GFN1-xTB (tight binding) predicts that Ru$_9$Pt in #187 (under 5 GPa pressure) has an average volume per atom of 14.2 Å³/atom.
r²SCAN gives CoPtNi$_2$Si$_4$ in #107 (ε$_{biax}$ = +1.2% in the (001) plane) an electronic density of states near the Fermi level (within about 0.2 eV) of 0.298 states/eV per atom, a strain energy per atom of 3.336 meV atom⁻¹ and a half-trace of the in-plane stress tensor (compression negative) of 3.545 GPa.
GGA-PBEsol gives YbPt5 in Cm a cell length a of 8.982 Å, a lattice constant b of 5.246 Å, a c of 5.170 Å, a conventional unit cell angle β of 124.8 ° and an average distance from the Yb site to its 16 nearest neighbors of 3.092 Å.
HSE06 predicts that TaMoRh$_8$ in #65 (ε$_{biax}$ = +2% in the (001) plane) has an electronic density of states near the Fermi level (within about 0.2 eV) of 0.678 states/eV per atom, a strain energy per atom of 12.89 meV atom⁻¹ and a half-trace of the in-plane stress tensor (compression negative) of 7.041 GPa.
HSE06+D3(BJ) predicts that Al$_4$Te$_2$SeS in #160 (remark: without LO-TO splitting) has a highest phonon wavenumber at q = 0 (without LO–TO splitting) of 470 1/cm.
rev-vdW-DF2 predicts that ZrSn2S4Se2 in C2/m has an average volume per atom of 24.0 Å³/atom.
rVV10 predicts that LiAgPb2S3 in Cm (on the lattice of NaLiPb2S3) has an effective mass of electrons of 0.37 m_e.
r²SCAN gives Nb$_2$WCo$_4$Ag in #47 (ε = +3% along [100], all other strain components zero) an avg. NN distance r$_{NN}$ of 2.603 Å, a minimum first-shell distance around Co of 2.545 Å and a longest Co–neighbour distance in the first coordination sphere of 2.761 Å.
r²SCAN predicts that Pt2Al3 in P-3m1 (+1% uniaxial strain along [11-20]) has an electronic density of states near the Fermi level (within about 0.2 eV) of 0.166 states/eV per atom, a strain energy per atom of 1.025 meV atom⁻¹ and a uniaxial stress (+ tensile, − compressive) of 2.086 GPa.
r²SCAN gives ZrMn$_2$Cu$_3$ in #123 (lattice fixed to that of ZrMn$_2$Zn$_3$) an electronic density of states near the Fermi level (within about 0.4 eV) of 0.702 states/eV per atom, a spin polarization ratio near the Fermi energy of 5.84 % and a maximum atom-resolved spin moment of 3.890 Bohr magnetons.
rev-vdW-DF2 predicts that 3R-TaS$_2$ (-0.5% uniaxial deformation along [1-100]) has an average volume per atom of 19.2 Å³/atom. Measurements on unstrained TaS2 (Fmm2) find a volume of 35.06 Å³/atom (diffraction).
rVV10 predicts that FeNbF$_6$ in #225 (under 3 GPa pressure) has an average volume per atom of 16.0 Å³/atom. When FeNbF6 (R-3) at ambient pressure is measured, the volume is 14.92 Å³/atom (diffraction).